DFT results

[GGA-PBEsol] trigonal GaB2Al3N6 [P31m]: density = 3.973 g/cm³, mean distance to the nearest neighbour = 1.705 Å, lattice constant a = 5.094 Å, lattice constant c = 4.766 Å, mean distance from the N site to its first shell of neighbours = 1.713 Å
[GGA-PBEsol] orthorhombic TeTiO4 [Cmmm]: density = 5.439 g/cm³, mean distance to the nearest neighbour = 1.999 Å, lattice constant a = 6.806 Å, lattice constant b = 6.819 Å, lattice constant c = 3.151 Å, mean distance from the Ti site to its 6 nearest neighbours = 1.984 Å
[GGA-PBE] tetragonal MnCdS2 [I-42d]: density = 4.117 g/cm³, mean distance to the nearest neighbour = 2.433 Å, lattice constant a = 5.742 Å, lattice constant c = 11.33 Å, mean distance from the S site to its 4 nearest neighbours = 2.478 Å
[GGA-PBE] rhombohedral HgPbSeTe [R3m]: density = 6.491 g/cm³, mean distance to the nearest neighbour = 2.846 Å, lattice constant a = 4.741 Å, lattice constant c = 24.22 Å, mean distance from the Pb site to its 4 nearest neighbours = 3.036 Å
[GGA-PBE] cubic nickel(IV) oxide [Fd-3m], ε_biax = -3% in the (001) plane: density = 4.885 g/cm³, mean distance to the nearest neighbour = 1.871 Å, shortest distance from O to its first shell of neighbours = 1.871 Å, longest distance from O to its first shell of neighbours = 1.893 Å, strain normal to the (001) plane = 2.997 %
[r²SCAN] hexagonal molybdenum monophosphide [P6_3/mmc]: density = 7.287 g/cm³, mean distance to the nearest neighbour = 2.457 Å, lattice constant a = 3.231 Å, lattice constant c = 6.398 Å, mean distance from the P site to its 6 nearest neighbours = 2.457 Å; vs experimental value: MoP (P-6m2): density 7.34 g/cm³
[GGA-PBE] hexagonal ordered In0.5Al0.5N [P-6m2]: density = 5.434 g/cm³, mean distance to the nearest neighbour = 2.068 Å, lattice constant a = 3.583 Å, lattice constant c = 4.668 Å, mean distance from the In site to its 5 nearest neighbours = 2.175 Å
[GGA-PBEsol] cubic BaZrO3 [Pm-3m]: density = 6.240 g/cm³, mean distance to the nearest neighbour = 2.269 Å, lattice constant a = 4.191 Å, mean distance from the Ba site to its 12 nearest neighbours = 2.963 Å; vs experimental value: density 6.26 g/cm³ (cubic, theoretical density), a = 4.19 Å (cubic perovskite, 295 K, powder XRD)